Simulation summary

- c-BN, +1% strain applied along the [001] axis: DFT-r2SCAN calculated smallest direct gap 9.488 eV [measured: BN (hexagonal (layered), P63/mmc): smallest direct gap = 6.42 eV (film, 300 K, photocurrent excitation spectroscopy)]
- CsRb2TeF [P4/mmm]: N12-SX calculated smallest direct gap 2.923 eV